LDA predicts that InAlN2 (Cm) has a CBM effective mass of 0.18 m_e.

GGA-PBE predicts that Cs2SeBr6 (Fm-3m, No. 225) (+0.5% biaxial strain parallel to (001)) has a ΔE vs. the undeformed cell of 0.118 meV atom⁻¹ and a ⟨σ_∥⟩ (tension positive) of 0.105 GPa.

GGA-PBE predicts that Cu2AgCo (C2/m, No. 12) (+2% biaxial strain parallel to (001)) has an average volume per atom of 13.5 A^3/atom.

r²SCAN gives CrCuCs4F8 (I4/mcm, No. 140) a max. atomic spin moment m_s of 3.640 μ_B.

GGA-PBEsol predicts that NaAuH2O2 (Pm) has a unit cell dimension b of 3.599 angstrom, a c of 5.858 angstrom, a theoretical density of 6.484 g/cm³, a mean distance to the closest neighbouring atom of 1.447 angstrom, a β (conventional cell) of 102.1 ° and a shortest O–neighbor distance in the first coordination shell of 0.988 angstrom.

GGA-PBE gives Ga2Zn (I4/mcm, No. 140) an E_f of 0.02 eV per atom.

GGA-PBE predicts that Nb6As5P (C2) (+2% biaxial strain in the (001) plane) has an average volume per atom of 18.0 A^3/atom.

SevenNet-l3i5+D3(BJ) (machine-learned potential) gives ZrSiC2 (P6_3mc, No. 186) (remark: doubtful: the cell is unstable against strain in DFT) a bulk modulus of 136 GPa.

HSE06 gives GaCuMg4O6 (P2/m, No. 10) (4 GPa) a theoretical bandgap of 2.17 eV.

GGA-PBE predicts that TlLa3 (Pm-3m, No. 221) (+0.5% biaxial strain parallel to (001)) has a density of electronic states g(E) within roughly 0.2 eV on either side of the Fermi level of 1.295 states/eV per atom.

optB88-vdW gives ScBi2FeO6 (R3) (+1.5% uniaxial strain along [0001]) (remark: not the ground state) a theoretical bandgap of 0.78 eV.

LDA gives Ge5SSeTe3 (Cm) (+1% uniaxial strain along [010]) a CBM effective mass of 0.16 m_e.

GGA-PBE predicts that TiZrO4 (Cmmm, No. 65) (+3% [001] uniaxial strain) has a theoretical bandgap of 2.12 eV. As measured, unstrained TiZrO4 (alloy, Pbcn) has a band gap of 3.65 eV (diffuse reflectance at room temperature).

r2SCAN+rVV10 predicts that WTa3C4 (P-1, No. 2) (C2/m configuration, 42% heteroatomic pairs) has a theoretical bandgap of 0.00 eV.

GGA-PBEsol predicts that TiSi2C3 (P63mc) has an elastic Debye temperature θ_D of 738.4 K.

GFN1-xTB (tight binding) predicts that zinc blende AlP (+1.5% [001] uniaxial strain) has a ΔE vs. the undeformed cell of 1.033 meV atom⁻¹ and an axial stress under uniaxial loading (tensile positive) of 1.036 GPa.